DFT results

formula & symmetry & case & method & remark & mean atomic volume [A^3/atom] & expt. \\
\hline
In$_{3}$AgLa$_{2}$ & P3m1, no. 156 & - & HSE06 & - & 27.8 & - \\
NaRbBi2O4 & C2 & - & r2SCAN & - & 20.2 & - \\
CuNiSrSi & R3m, no. 160 & - & r2SCAN & - & 18.9 & - \\
GaZnIr$_{2}$ & Fm$\bar{3}$m, no. 225 & - & MS0 & - & 13.3 & - \\
CuMgSi & P4/nmm, no. 129 & - & OFR2 & - & 15.4 & - \\
SrCaPtAg & C2 & - & HSE06 & - & 27.1 & - \\
scheelite-type lanthanum orthoarsenate & - & at 1.5 GPa & r²SCAN+D3(BJ)-ATM & - & 13.1 & - \\
FeCr$_{3}$Mo$_{2}$ & R$\bar{3}$m, no. 166 & - & r2SCAN & - & 12.6 & - \\
Co$_{7}$Ge & Fm$\bar{3}$m, no. 225 & - & r2SCAN & - & 11.2 & - \\
WMoNaCs$_{3}$O$_{8}$ & P3m1, no. 156 & -1% biaxial strain in the (0001) plane & vdW-DF3-opt1 & - & 19.4 & - \\
orthorhombic ordered Ba0.5Ca0.5Mo2O4 & Amm2, #38 & ε_[001] = +1.2%, uniaxial & PET-OMat-S (machine-learned potential) & doubtful: it relaxed to a cell whose proportions differ from the given one's by over 8% & 13.6 & - \\
Tl$_{4}$CdP$_{4}$S & R3m, no. 160 & at 1 GPa & LDA & - & 25.9 & - \\
Sn$_{2}$Si$_{3}$ & Imm2, no. 44 & - & GFN1-xTB (tight binding) & - & 25.9 & - \\
baddeleyite (zirconium oxide) & - & - & PBEsol & - & 11.6 & volume 11.70 Å³/atom (diffraction) \\
Tl$_{2}$Ba$_{2}$O$_{5}$ & Ima2, no. 46 & -2.4% biaxial strain in the (001) plane & PBEsol & - & 17.6 & unstrained Tl2Ba2O5 (Pnma): volume 18.17 Å³/atom (diffraction) \\
Hg$_{3}$Se$_{2}$Te & Pmm2, no. 25 & - & r2SCAN & - & 31.5 & - \\
RhSrLiF$_{6}$ & P312, no. 149 & - & LDA & - & 13.1 & - \\
4H-Ag & P63/mmc & +2.4% uniaxial strain along [11-20] & EAM (force field) & - & 17.2 & unstrained Ag (P63/mmc): volume 18.04 Å³/atom (diffraction) \\
ZnWS4 & P2/c & - & r²SCAN+rVV10 & - & 20.6 & - \\
B$_{2}$AsSb & R3m, no. 160 & -3% uniaxial strain along [1-100] & SOGGA & - & 15.3 & - \\
CaCo2Si2 & I4/mmm & +2% uniaxial strain along [110] & HSE06 & - & 14.8 & - \\
Al$_{2}$GaBN$_{4}$ & I$\bar{4}$, no. 82 & at 6 GPa & PBEsol & - & 9.2 & - \\
InZrLa$_{2}$O & P4/mmm, no. 123 & - & PBEsol & - & 22.8 & - \\
SnNiZr$_{4}$ & I422, no. 97 & - & vdW-DF3-opt2 & - & 20.4 & - \\